DFT-HSE06 run on Mg1 Nb2 Ni3 (space group P4/mmm), ε_biax = +0.8% in the (001) plane finished: lowest optical phonon at the zone centre (negative if imaginary) = 94.07 cm⁻¹
DFT-PBEsol run on Ca6 O2 Se3 (space group C2/m), +1% (001) biaxial strain, out-of-plane dimension fixed (remark: without LO-TO splitting) finished: highest zone-center phonon frequency = 295 cm-1
DFT-HSE06 run on Na2NiZnO4 (space group P2/m), +2.4% uniaxial strain along [100], other dimensions held (remark: without LO-TO splitting) finished: highest zone-center phonon frequency = 590 cm-1
DFT-PBEsol run on Ag4TiSe4 (space group I-42m) finished: static dielectric constant = 11
r2SCAN+D4 run on SrAgPO4 (space group Cmcm) finished: calculated band gap = 2.5 eV
AM05 run on Na2InScSeS3 (space group Pm) finished: mean electron effective mass = 0.40 m_e
MACE-MPA-0 (machine-learned potential) run on Cd2 Mg1 Te6 Zn3 (space group P3m1) finished: shear modulus (Hill average) = 15.18 GPa, Young's modulus (Hill average) = 40.29 GPa, elastic constant C11 = 62.55 GPa, elastic constant C12 = 28.33 GPa, elastic constant C13 = 23.70 GPa, elastic constant C33 = 72.48 GPa
DFT-PBEsol run on As4 In5 P1 (space group I-4m2) finished: lowest optical phonon at the zone centre (negative if imaginary) = 42.56 cm⁻¹
PBEsol+D4 run on Cs3 F1 O4 Se1 (space group P-43m) finished: shear modulus (Hill average) = 11.19 GPa, Young's modulus (Hill average) = 29.46 GPa, elastic constant C11 = 39.34 GPa, elastic constant C12 = 20.35 GPa, elastic constant C44 = 12.50 GPa
DFT-PBEsol run on C3 N6 Y2 (space group C2/m), ε_biax = +2.4% in the (001) plane finished: calculated band gap = 2.4 eV
rev-vdW-DF2 run on GaPSiSe (space group P3m1) finished: volume = 23 Å³/atom
OFR2 run on Be1 Mn3 Ta2 (space group R-3m) finished: calculated band gap = 0.0 eV
DFT-PBEsol run on MoCu3 (space group Pmmm) finished: formation energy = 0.2 eV/atom
optB86b-vdW run on O4 Pd1 Ru1 (space group Cmmm) finished: density of states within about 0.4 eV of the Fermi level = 0.618 states/eV per atom
PET-MAD-S 1.6 (machine-learned potential) run on As1 In1 O3 (space group R3m) finished: lowest optical phonon at the zone centre (negative if imaginary) = 136.2 cm⁻¹
r2SCAN+D3(BJ) run on LaHI2 (space group P63/mmc) finished: formation energy = -1.7 eV/atom
DFT-r2SCAN run on Al4 S7 Sr1 (space group C2/c), uniaxial ε_[010] = +2%, ε⊥ = 0 finished: lowest optical phonon at the zone centre (negative if imaginary) = 43.01 cm⁻¹, mean electronic relative permittivity = 4.084, long-wavelength refractive index (mean over directions) = 2.021
DFT-HSE06 run on chalcopyrite BeSiN2 finished: calculated band gap = 4.9 eV
PET-OMat-S (machine-learned potential) run on Hf1 Mo1 Ta1 W1 (space group F-43m) finished: formation energy = 0.0 eV/atom
r2SCAN+D3(BJ) run on Mg1 Te1 (space group R-3m) finished: lowest optical phonon at the zone centre (negative if imaginary) = 63.16 cm⁻¹, mean lattice thermal conductivity at 300 K = 7.243 W/(m K), lattice thermal conductivity across the c axis at 300 K = 10.08 W/(m K), lattice thermal conductivity along the c axis at 300 K = 1.572 W/(m K), mean lattice thermal conductivity at 300 K with a single isotope of each element = 7.465 W/(m K)
rev-vdW-DF2 run on Ag1 Br3 I3 Sr1 (space group P1) (remark: doubtful: it includes the strain energy of another functional's geometry) finished: formation energy = -1.0 eV/atom
PET-OMAD-S (machine-learned potential) run on Al3 As1 B1 P3 (space group Pmm2) finished: elastic Debye temperature = 505.8 K
DFT-PBEsol run on Au1 Rh5 (space group P4/mmm) (remark: without LO-TO splitting) finished: highest zone-center phonon frequency = 241 cm-1
SevenNet-l3i5 (machine-learned potential) run on Al1 Ga2 La1 Pt1 (space group Imm2) finished: shear modulus (Hill average) = 18.76 GPa, Young's modulus (Hill average) = 52.56 GPa, Poisson's ratio (Hill average) = 0.401, longitudinal speed of sound in a polycrystal = 3.728 km/s, transverse speed of sound in a polycrystal = 1.517 km/s, elastic Debye temperature = 187.2 K
DFT-PBEsol run on Au2 Mg1 Zr1 (space group P63/mmc) finished: elastic constant C33 = 283.6 GPa, elastic constant C44 = 36.79 GPa, Poisson's ratio (Hill average) = 0.317, longitudinal speed of sound in a polycrystal = 4.215 km/s, transverse speed of sound in a polycrystal = 2.182 km/s, elastic Debye temperature = 273.0 K
DFT-PBEsol run on rock-salt GaN (remark: without LO-TO splitting) finished: highest zone-center phonon frequency = 240 cm-1; vs lab value: GaN (F-43m): highest zone-centre phonon = 552 cm⁻¹
HISS run on As3 S1 Sc4 (space group Cmmm), ε_biax = -1% in the (001) plane finished: density of states within about 0.2 eV of the Fermi level = 0.194 states/eV per atom, energy relative to the unstrained cell = 2.645 meV/atom, mean in-plane stress, positive in tension = -2.199 GPa
HSE12s run on Ir1 Mo1 (space group Cmmm) (remark: doubtful: it relaxed to a cell whose proportions differ from the given one's by over 8%) finished: volume = 15 Å³/atom; vs lab value: Ir1 Mo1 (Pmma): volume = 14.64 Å³/atom (diffraction)
HSE12s run on Au1 O2 Rh1 (space group P63/mmc) finished: elastic Debye temperature = 350.7 K
DFT-HSE06 run on ScPd5Sb (space group P4/mmm), on the lattice of ScPd5As finished: calculated band gap = 0.0 eV
PBEsol+D3 run on Cd1 Mg2 S1 Se3 Zn1 (space group Cm) (remark: doubtful: it includes the strain energy of another functional's geometry) finished: energy of mixing from Mg2CdZnSe4 and Mg2CdZnS4 in the I-42m structure = 3.132 meV/atom
DFT-r2SCAN run on Cd2 Ga6 Hf3 Zn1 (space group C2/m) finished: formation energy = -0.3 eV/atom